{"formula": "VCrMnSi(110) slab", "sg": "F-43m, No. 216", "case": "4.0-Å-thick slab", "xc": "PET-OMat-S (machine-learned potential)", "E_surf [J m-2]": 2.32}
{"formula": "Sn3S3Se2Te", "sg": "Cm, No. 8", "case": "2D sheet, layer number N = 1", "xc": "rVV10", "remark": "doubtful", "work function [eV]": 5.78}
{"formula": "Hf2Ge", "sg": "I4/mcm, No. 140", "case": "gallium replacing germanium, site fraction 1/8", "xc": "AM05", "density of states N(E) averaged over approximately E_F ± 0.4 eV [states/eV per atom]": 0.518}
{"formula": "B2 TiCo", "sg": "Pm-3m", "case": "Cr substituting for Ti, 1 in 16", "xc": "r2SCAN+rVV10", "energy of substitution [eV]": 0.67}
{"formula": "TaTe5", "sg": "Cmcm", "xc": "HSE06+D3(BJ)", "theoretical E_g [eV]": 0.00}
{"formula": "U2Pd2In", "sg": "P4/mbm, No. 127", "xc": "PBEsol", "a-axis lattice constant [angstrom]": 7.463, "unit-cell edge length c [angstrom]": 3.771, "density ρ [g cm⁻³]": 12.71, "mean nearest-neighbour distance [angstrom]": 2.841, "minimum interatomic distance [angstrom]": 2.826, "experiment": "a = 7.637, c = 3.752 Å (tetragonal U3Si2-type, single crystal, diffraction)"}
{"formula": "In2AlF6(010) slab", "sg": "C2/m, No. 12", "case": "14.5-Å-thick slab", "xc": "PBEsol", "E_surf [J m-2]": 0.21}
{"formula": "Hf2MoO6", "sg": "P-1, No. 2", "case": "vanadium replacing molybdenum, site fraction 1/4", "xc": "HSE06", "theoretical energy gap between occupied and unoccupied states [eV]": 1.066, "total spin moment per cell [μ_B]": 7, "maximum spin magnetic moment on a single atom [μ_B]": 1.791}
{"formula": "SrMg3Cu(001) slab", "sg": "P2_1/m, No. 11", "case": "13.7-Å-thick slab", "xc": "HISS", "density of states N(E) averaged over approximately E_F ± 0.2 eV [states/eV per atom]": 0.555}
{"formula": "HfZrTiPdNi3As4", "sg": "P1, No. 1", "case": "phosphorus replacing arsenic (5-fold site), site fraction 1/12", "xc": "r2SCAN", "theoretical energy gap between occupied and unoccupied states [eV]": 0.000}
{"formula": "In2NP", "sg": "P3m1, No. 156", "case": "carbon replacing nitrogen (site 1 of 3), site fraction 1/9", "xc": "r2SCAN", "energy of substitution [eV]": 2.10}
{"formula": "6H-SiC", "sg": "P63mc", "xc": "r2SCAN", "a-axis lattice constant [angstrom]": 3.078, "unit-cell edge length c [angstrom]": 15.11, "experiment": "a = 3.073, c = 15.07 Å (α, 6H)"}
{"formula": "Zr2CoSi(010) slab", "sg": "Pmc2_1, No. 26", "case": "15.9-Å-thick slab", "xc": "r2SCAN+rVV10", "E_surf [J m-2]": 2.32}
{"formula": "PuZnPd", "sg": "Imma", "xc": "r2SCAN", "density of states N(E) averaged over approximately E_F ± 0.4 eV [states/eV per atom]": 1.323, "electron spin polarization in an energy window around E_F [%]": 55.25, "maximum spin magnetic moment on a single atom [μ_B]": 5.468}
{"formula": "Cu2AgAsS4", "sg": "C2, No. 5", "xc": "HSEsol", "theoretical E_g [eV]": 0.85}
{"formula": "Ca6PdBi2", "case": "(10-10) surface slab, approximately 7 Å thick, indexed in the ordered unit cell, with Mg on the outermost Ca sites", "xc": "PBEsol", "mean nearest-neighbour distance [angstrom]": 3.053, "thickness t measured between outermost atomic centres [angstrom]": 4.848, "nearest-neighbour separation between a substitutional atom and the host film [angstrom]": 2.958}
{"formula": "Ni3ZnSi2", "sg": "P6/mmm, No. 191", "case": "aluminum replacing nickel, site fraction 1/18", "xc": "HSE06", "remark": "doubtful: it includes the strain energy of another functional's geometry", "energy of substitution [eV]": 0.59}
{"formula": "SrYSb", "sg": "I4/mmm", "xc": "LDA", "remark": "doubtful: it includes the strain energy of another functional's geometry", "E_f [eV per atom]": -0.88}
{"formula": "LaAgCuZn3", "sg": "P-6m2", "case": "neutral Zn vacancy, 36-atom cell", "xc": "optB88-vdW", "density of states N(E) averaged over approximately E_F ± 0.4 eV [states/eV per atom]": 0.488}
{"formula": "Li2TaO3(010) slab", "sg": "C2/m, No. 12", "case": "8.8-Å-thick slab", "xc": "WC", "valence band maximum below the vacuum level [eV]": 3.92}
{"formula": "Mg4La2IrRh", "sg": "Amm2", "case": "(010) surface, 4.1 Å film", "xc": "HSE06", "remark": "doubtful: it includes the strain energy of another functional's geometry", "E_surf [J m-2]": 0.74}
{"formula": "Ba4HfO6", "sg": "R-3c", "case": "La substituting for Ba (6-fold site), 1 in 16", "xc": "SevenNet-l3i5 (machine-learned potential)", "energy of substitution [eV]": -2.08}
{"formula": "CrRh2", "sg": "P6_3/mmc, No. 194", "xc": "HSE06", "remark": "doubtful: it includes the strain energy of another functional's geometry", "E_f [eV per atom]": 0.26}
{"formula": "C15 CeNi2", "case": "lanthanum replacing cerium, site fraction 1/8", "xc": "PBEsol", "density of states N(E) averaged over approximately E_F ± 0.4 eV [states/eV per atom]": 2.004}